Computed values

Within PBE, LiVMoCl6 (Fdd2) is found to have a net spin moment of 0.00 μ_B/atom.
Within r2SCAN+rVV10, orthorhombic BaCuScSe3 (Cmcm, #63) is found to have an energy to release solid Se of 1.20 eV per Se atom and a weight loss as selenium in the first decomposition step of 8.2 %.
Within r2SCAN, orthorhombic Y2Se3 (Pnma, #62) (spin-unpolarized) is found to have a volumetric mass density of 5.58 g/cm3 and an E_coh of 5.33 eV atom⁻¹. When Y2Se3 (Fddd) is measured, the density is 5.13 g/cm³.
Within r2SCAN, monoclinic K2C3O7 (C2, #5) is found to have a mean atomic volume of 15.1 Å3/atom.
Within r2SCAN+U, rhombohedral MnPdF6 (R-3, #148) is found to have a formation enthalpy of -2.14 eV atom⁻¹.
orthorhombic FeOsCl8 (Immm, #71) was studied in r2SCAN+U+rVV10, where its mean atomic volume equals 23.7 Å3/atom.
Within HSE06, tetragonal LaCu2BS4 (I-42m, #121) is found to have a theoretical band gap Eg of 1.35 eV.
Within PBE, monoclinic Na2BeB2O5 (C2/c, #15) is found to have a formation enthalpy of -2.37 eV atom⁻¹.
Within r2SCAN, Mn4CrSe5 (C2221) is found to have a formation enthalpy of -0.85 eV atom⁻¹.
Within r2SCAN+U, cubic perovskite KVF3 is found to have a volumetric mass density of 3.45 g/cm3 and a ΔE vs. competing phases of -22 meV atom⁻¹.
Within r2SCAN, Y2Fe9Al8 (R-3m) is found to have a maximum local moment m_max of 2.66 Bohr magnetons, a magnetisation μ0M of 0.80 T, a Fermi-level spin polarization magnitude of 38 % and an energy of the lowest non-ferromagnetic order relative to the ferromagnetic state of 50 meV per magnetic atom.
Within r2SCAN, EuSbO4 (P21/c) is found to have a theoretical band gap Eg of 0.47 eV.
Within HSE06, hexagonal TiBeSi (P63/mmc, #194) is found to have a theoretical band gap Eg of 0.00 eV.
IrSi3P3 (Cm) was studied in PBE, where its formation enthalpy equals -0.48 eV atom⁻¹.
Within r2SCAN, orthorhombic Na2CaCdSb2 (Pmc21, #26) is found to have a volumetric mass density of 4.38 g/cm3, a ΔE vs. competing phases of -46 meV atom⁻¹ and an E_coh of 2.49 eV atom⁻¹.
Within r2SCAN, orthorhombic CoIrP (Pnma, #62) is found to have a mean atomic volume of 12.9 Å3/atom.
KSrCuMoO6 (F-43m) was studied in r2SCAN, where its volumetric mass density equals 5.38 g/cm3 and its E_coh equals 4.91 eV atom⁻¹.
Within r2SCAN+U, KNa2CrF6 (Fm-3m) is found to have a maximum local moment m_max of 2.39 Bohr magnetons, a magnetisation μ0M of 0.22 T and an energy of the lowest non-ferromagnetic order relative to the ferromagnetic state of 0.0 meV per magnetic atom.
Within r2SCAN, Li2UPt2 (I4/mmm) is found to have a theoretical band gap Eg of 0.00 eV.
Within PBEsol, orthorhombic La2O3 (Pnma, #62) is found to have a mean atomic volume of 15.4 Å3/atom. Experiment gives La2O3 (Ia-3) a volume of 18.62 Å³/atom (diffraction).
Within r2SCAN, tetragonal MoPt2Zn (P4/mmm, #123) (spin-unpolarized) is found to have a mean atomic volume of 14.7 Å3/atom.
Within r2SCAN+rVV10, MgGaAlH8 (P2) is found to have a mean atomic volume of 9.9 Å3/atom.
Within r2SCAN, cubic MgZr3H8 (Pm-3m, #221) is found to have a H-s PDOS at EF of 0.002 per eV per atom of any kind.
LiMnCrCl6 (R3) was studied in r2SCAN, where its formation enthalpy equals -1.65 eV atom⁻¹.
Within HSE06, cubic CsGaO2 (Fd-3m, #227) is found to have a theoretical minimum direct band gap of 4.78 eV, a volumetric mass density of 5.21 g/cm3 and a ΔE vs. competing phases of 51 meV atom⁻¹.
hexagonal GdCl2 (P63/mmc, #194) was studied in r2SCAN+rVV10, where its maximum local moment m_max equals 7.30 Bohr magnetons, its magnetisation μ0M equals 0.00 T and its energy of the lowest non-ferromagnetic order relative to the ferromagnetic state equals -1.5 meV per magnetic atom.
rhombohedral NH4SnN2I3 (R3m, #160) was studied in r2SCAN, where its theoretical band gap Eg equals 2.25 eV.
Within PBE, TlErS2 (R-3m) (remark: 4f levels left out) is found to have a theoretical minimum direct band gap of 2.45 eV.
Within HSE06, triclinic Cs16Lu5Al11O32 (P1, #1) is found to have a formation enthalpy of -2.61 eV atom⁻¹.
Within r2SCAN, Sc3RuIn2 (P-3m1) (no spin) is found to have a volumetric mass density of 6.44 g/cm3, an E_coh of 4.40 eV atom⁻¹ and a density of states at the Fermi level of 0.49 per eV per atom.
Within PBE, tetragonal YOBr (P4/nmm, #129) is found to have a volumetric mass density of 4.39 g/cm3, a ΔE vs. competing phases of -63 meV atom⁻¹ and an E_coh of 5.83 eV atom⁻¹.
Within r2SCANh, triclinic MgCd3B4O10 (P1, #1) is found to have a theoretical band gap Eg of 3.99 eV.